rhombohedral BiGaO<sub>3</sub> (No. 148), on the lattice of BiInO3 | HSE06@PBE | computed smallest direct gap 2.645 eV
trigonal trimagnesium diantimonide (Mg<sub>3</sub>Sb<sub>2</sub>) (No. 164) | PET-OMAD-S (machine-learned potential) | average volume per atom 25.7 Å³/atom; vs expt.: volume 26.18 Å³/atom (diffraction)
SnCuO<sub>2</sub>, free-standing 2D crystal, -0.8% uniaxial strain along a shortest lattice vector | PET-OMat-S (machine-learned potential) | strain energy E<sub>s</sub> 0.327 meV/atom | uniaxial stress (tension positive) -0.361 N/m
SiO2 (P6222), -1% uniaxial strain along [0001] | WC | computed band gap E<sub>g</sub> 5.78 eV; vs expt.: unstrained SiO2 (amorphous, fused silica): band gap 9.0 eV (298 K)
Pb2SSe (R-3m), at 4.5 GPa | DFT (PBEsol) | softest optical mode frequency at q = 0 (negative if unstable) 64.99 cm⁻¹
rhombohedral ordered PbS<sub>0.5</sub>Te<sub>0.5</sub> (No. 166) | PET-MAD-S 1.6 (machine-learned potential) | energy relative to the P3m1 phase -53.26 meV/atom
Sr2TiSnO6 (Fm-3m) | DFT (PBEsol) | unit-cell parameter a 7.955 Å | calculated density 5.776 g cm⁻³ | mean nearest-neighbor separation 2.127 Å | minimum first-shell coordination distance d<sub>min</sub> of O 1.944 Å | longest center-to-vertex distance in the O coordination polyhedron 2.033 Å
hexagonal ordered VSe<sub>0.5</sub>S<sub>0.5</sub> (No. 187) | DFT (PBEsol) | softest optical mode frequency at q = 0 (negative if unstable) 205.0 cm⁻¹
hexagonal ordered W<sub>0.25</sub>Mo<sub>0.75</sub>N (No. 187), +1.2% shear strain between [11-20] and [1-100] | DFT (PBEsol) | DOS near E<sub>F</sub> (about ±0.2 eV) 0.360 states/eV per atom | strain energy E<sub>s</sub> 0.975 meV/atom | shear stress 2.630 GPa
TaNbN (P3m1) | DFT (PBE) | DOS near E<sub>F</sub> (about ±0.2 eV) 0.398 states/eV per atom | mean carrier speed at the Fermi energy 6.170 10⁵ m/s
hexagonal bismuth tellurium chloride (BiTeCl) (No. 186), +0.75% uniaxial strain along [0001] | r2SCAN+D3(BJ) | m<sub>h</sub>* (harmonic average over directions) 0.820 m0 | strain energy E<sub>s</sub> 0.108 meV/atom | uniaxial normal stress (compression negative) 0.140 GPa
trigonal HfSSe (No. 156) | rSCAN | computed band gap E<sub>g</sub> 0.50 eV
ordered W<sub>0.5</sub>Mo<sub>0.5</sub>Se<sub>2</sub>, free-standing 2D crystal, +1% biaxial strain in its plane | rSCAN | computed smallest direct gap 1.459 eV
orthorhombic PtSi (Pnma), +2% uniaxial strain along [001] | revPBE | DOS near E<sub>F</sub> (about ±0.2 eV) 0.268 states/eV per atom | strain energy E<sub>s</sub> 3.493 meV/atom | uniaxial normal stress (compression negative) 3.252 GPa
tetragonal ordered PbZr<sub>0.5</sub>Ti<sub>0.5</sub>O<sub>3</sub> (No. 123) | DFT (PBEsol) | average volume per atom 13.1 Å³/atom
Ca2ScVO6 (I4/m), +2% biaxial strain in the (001) plane | DFT (PBE) | computed smallest direct gap 1.503 eV